{"compound": "ordered Mg0.4Zn0.6Se", "space_group": "#119", "system": "(100) face, film 8.1 angstroms in thickness", "method": "DFT (PBEsol)", "ionization potential (IP) [eV]": 5.9}
{"compound": "Tl2RuCl2Br4", "space_group": "#12", "system": "(001) face, film 17.5 angstroms in thickness", "method": "HSE06 hybrid DFT", "remark": "doubtful: this k-mesh is coarse for a metal", "ionization potential (IP) [eV]": 6.5}
{"compound": "RbAgH2Br4", "space_group": "#23", "system": "(010) face, film 8.1 angstroms in thickness", "method": "HISS", "ionization potential (IP) [eV]": 7.5}
{"compound": "RbNaMgO2", "system": "(001) film, film thickness ~9 Å, plane indexed on the ordered lattice, K replacing the outermost Rb atoms", "method": "HSEsol+SOC", "ionization potential (IP) [eV]": 4.5}
{"compound": "In4AlP2Sb3", "space_group": "#5", "system": "(100) face, film 9.7 angstroms in thickness", "method": "HSE12s+SOC", "ionization potential (IP) [eV]": 4.6}
{"compound": "Y4AlCl5", "space_group": "#12", "system": "(010) face, film 3.7 angstroms in thickness", "method": "HISS", "ionization potential (IP) [eV]": 3.2}
{"compound": "antimony monophosphide", "space_group": "#160", "system": "sheet, 1 ML", "method": "TASK", "remark": "doubtful", "ionization potential (IP) [eV]": 5.3}
{"compound": "SrTlO2Br", "space_group": "#11", "system": "(010) face, film 4.4 angstroms in thickness", "method": "DFT (PBEsol)", "ionization potential (IP) [eV]": 5.8}
{"compound": "Lu2MoO6", "space_group": "#121", "system": "(101) face, film 11.6 angstroms in thickness", "method": "r2SCAN meta-GGA", "ionization potential (IP) [eV]": 6.6}
{"compound": "FrCdI3", "space_group": "#12", "system": "(001) face, film 18.2 angstroms in thickness", "method": "mBEEF", "ionization potential (IP) [eV]": 6.5}
{"compound": "CsAgBr2", "system": "(100) film, approximately 10 Å thick, with Au on the outermost Ag sites", "method": "HSE06 hybrid DFT", "ionization potential (IP) [eV]": 6.4}
{"compound": "SiBiTe3", "space_group": "#148", "system": "sheet, 2-layer slab", "method": "sX-LDA", "ionization potential (IP) [eV]": 5.6}
{"compound": "LaH2Cl", "space_group": "#166", "system": "sheet, 1 ML", "method": "PBEsol+D3", "ionization potential (IP) [eV]": 5.9}
{"compound": "BaSrSeTe", "space_group": "#160", "system": "(11-20) face, film 9.3 angstroms in thickness", "method": "r2SCAN meta-GGA", "ionization potential (IP) [eV]": 4.3}
{"compound": "Mg6SSe5", "space_group": "#12", "system": "(010) face, film 17.2 angstroms in thickness", "method": "HSE06 hybrid DFT", "ionization potential (IP) [eV]": 5.5}
{"compound": "Ba4As2O", "space_group": "I4mm", "system": "(100) surface, 5.1 Å film", "method": "r2SCAN meta-GGA", "ionization potential (IP) [eV]": 2.2}
{"compound": "WMo4S4Se6", "space_group": "Cm", "system": "sheet, 1 layer", "method": "r2SCAN+D3(BJ)", "remark": "doubtful", "ionization potential (IP) [eV]": 5.9}
{"compound": "BeCdSe2", "space_group": "#26", "system": "(010) face, film 20.9 angstroms in thickness", "method": "r2SCAN+D3(BJ)", "ionization potential (IP) [eV]": 5.7}
{"compound": "wurtzite MnTe", "space_group": "P63mc", "system": "(11-20) surface, 4.4 Å film", "method": "HSE06 hybrid DFT", "remark": "not the ground state; doubtful: this k-mesh is coarse for a metal", "ionization potential (IP) [eV]": 5.5, "lab value": "MnTe (P63mc): ionisation energy 5 eV (film, UPS work function plus XPS valence-band maximum)"}
{"compound": "CuV2F12", "system": "point defect O_F (site 6 of 6) in a sheet, 2.08% O substitution", "method": "HSE06 hybrid DFT", "remark": "doubtful", "ionization potential (IP) [eV]": 10.1}
{"compound": "CoTeO3", "space_group": "Pnma", "system": "(100) surface, 12.0 Å film", "method": "HISS", "remark": "not the ground state", "ionization potential (IP) [eV]": 7.5}
{"compound": "CuC4N2H4Cl2", "system": "point defect Vac_Cl^{0} in a sheet, supercell of 26 atoms", "method": "r2SCAN+rVV10", "remark": "doubtful", "ionization potential (IP) [eV]": 3.9}
{"compound": "RbBa2TaO5", "space_group": "#71", "system": "(010) face, film 12.9 angstroms in thickness", "method": "DFT (PBEsol)", "ionization potential (IP) [eV]": 4.7}
{"compound": "HfTeH2", "space_group": "R3m", "system": "(11-20) surface, 8.9 Å film", "method": "LAK", "ionization potential (IP) [eV]": 4.9}
{"compound": "Ga8Te3Se5", "system": "As substituting for Se (site 1 of 5) in a sheet, 10% As", "method": "HSE06 hybrid DFT", "remark": "doubtful", "ionization potential (IP) [eV]": 5.9}
{"compound": "Ca3STe2", "space_group": "#164", "system": "(11-20) face, film 8.6 angstroms in thickness", "method": "DFT-LDA", "ionization potential (IP) [eV]": 4.7}
{"compound": "KScSeTe", "space_group": "#160", "system": "(11-20) face, film 6.1 angstroms in thickness", "method": "HSE06 hybrid DFT", "ionization potential (IP) [eV]": 4.7}
{"compound": "Hf2ZrS4Se2", "space_group": "#8", "system": "sheet, 1 ML", "method": "MGGAC", "remark": "doubtful", "ionization potential (IP) [eV]": 6.7}
{"compound": "strontium titanium trioxide", "space_group": "#148", "system": "(11-20) face, film 10.7 angstroms in thickness", "method": "r2SCAN+D3(BJ)-ATM+SOC", "ionization potential (IP) [eV]": 6.0, "lab value": "SrTiO3 (cubic perovskite, Pm-3m): ionisation energy 7.5 eV ((001) face, photoelectron spectroscopy)"}
{"compound": "Ba2AuP", "system": "(110) film, film thickness ~8 Å, plane indexed on the ordered lattice, Sb replacing the outermost P atoms", "method": "PBEsol+D3", "ionization potential (IP) [eV]": 3.1}
{"compound": "InBiTe2", "space_group": "#160", "system": "(11-20) face, film 8.8 angstroms in thickness", "method": "DFT (PBEsol)", "ionization potential (IP) [eV]": 4.5}
{"compound": "GeSi6C", "space_group": "#160", "system": "(11-20) face, film 3.7 angstroms in thickness", "method": "DFT (PBEsol)", "ionization potential (IP) [eV]": 5.0}